First-principles data

crystal, space group, system, theory, cell volume per atom [Å^3/atom], observed
monoclinic sodium aluminum molybdate, C2/c, -, r2SCAN, 14, volume = 14.07 Å³/atom (diffraction)
Ti5GeSi2, Cmcm, -, r2SCAN, 16, -
hexagonal SrNi2Ge, P63/mmc, -, r2SCAN, 19, -
CuGaSnS4, Imma, -, r2SCAN+rVV10, 19, -
orthorhombic Y3GaS6, Cmc21, -, r2SCAN, 23, -
CaNiIn5, P4/mmm, -, r2SCAN, 23, -
monoclinic Mg2CdSe3, Cc, -, r2SCAN, 27, -
monoclinic Ni3Sb2Te2, Cm, -, PBEsol, 19, -
orthorhombic CePdSn, Pnma, -, r2SCAN, 24, volume = 23.61 Å³/atom (diffraction)
NaMgF3, Pnma, -, r2SCAN, 11, "volume = 11.21 Å³/atom (200 K, diffraction)"
Ca3Ni7B2, R-3m, -, r2SCAN, 13, volume = 13.71 Å³/atom (diffraction)
tetragonal CdBeGe2N4, I-4, -, r2SCAN, 11, -
tetragonal PbZrO4, I41/a, -, r2SCANh, 12, -
NaMgRhH6, P-31c, -, r2SCAN, 10, -
trigonal Cd2MnTe3, P3m1, -, r2SCAN+rVV10, 33, -
MgMnTi2O6, R3, -, HSE06, 10, -
monoclinic Ag2HgSnTeSe3, Cm, -, r2SCAN, 30, -
orthorhombic GaSbTe, Pnma, -, r2SCAN+rVV10, 31, -
orthorhombic PbHfS3, Pnma, -, r2SCAN, 24, volume = 23.40 Å³/atom (diffraction)
orthorhombic BaMg2O3, Cmc21, -, r2SCAN, 15, -
Ga3Se, R-3m, -, r2SCAN+rVV10, 20, -
Pb5ZrTi4O15, P4, -, r2SCAN+rVV10, 13, -
trigonal Li2BaTe2, P-3m1, -, r2SCAN, 32, -
SrCaYRuO6, Pc, -, r2SCAN, 13, -
BaBeF4, Pnma, -, r2SCAN+rVV10, 13, volume = 13.59 Å³/atom (diffraction)
monoclinic Cu2HgSiTe3Se, Cm, -, r2SCAN, 27, -
hexagonal Na2MgSn, P63/mmc, -, r2SCAN, 27, "volume = 27.85 Å³/atom (293 K, diffraction)"
monoclinic HfMoSb4, Cm, -, r2SCAN+rVV10, 23, -
orthorhombic lithium nickel phosphate, Pnma, -, r2SCAN+U, 10, volume = 9.81 Å³/atom (diffraction)
tetragonal LaAg2Si2, I4/mmm, -, r2SCAN, 20, volume = 19.63 Å³/atom (diffraction)
rhombohedral CaCo12B6, R-3m, non-spin-polarized, r2SCAN, 10, -
rhombohedral ScAlCO, R-3m, -, r2SCAN, 12, "volume = 11.55 Å³/atom (293 K, diffraction)"